First-principles data

Ca3Al2O6 (calcium aluminum oxide) (space group R-3) was studied in hybrid DFT (HSE06), where its theoretical least direct gap equals 4.98 eV.
Within r2SCAN+rVV10, ordered Mg0.5Zn0.5O (space group Pmc21) is found to have a volume of 11.7 Å³ per atom.
ZnTiF6 (space group R-3) was studied in DFT (r2SCAN), where its volume equals 12.9 Å³ per atom.
TmNi2Ge2 (thulium nickel germanide) (space group I4/mmm) was studied in DFT (r2SCAN), where its bulk modulus equals 135 GPa.
CaSc2S4 (space group Pnma) was studied in r2SCAN+rVV10, with faces that a learned potential relaxed and DFT didn't, where its formation energy of a 5 nm particle, from slabs that a learned potential relaxed and DFT didn't equals -2.155 eV per atom.
Within r2SCAN+DMFT at 600 K with a fixed double counting, paramagnetic, the Fe-Al compound FeAl (space group P4/mmm) (double counting: fixed, kelvin: 600) is found to have a paramagnet's gap by DMFT of 0.0 eV. Experiment gives FeAl (Pm-3m) a band gap of 0 eV (metallic, no gap).
Ba2Ti5O9 (barium titanium oxide) (space group Pmm2) was studied in r2SCAN+U, where its energy of formation equals -3.08 eV per atom.
Within DD-r2SCANH, Sm3GaO6 (samarium gallium oxide) (space group Cmc21) (remark: 4f levels left out) is found to have an excess of the least direct gap over the band gap by DD-r2SCANH of 0.16 eV.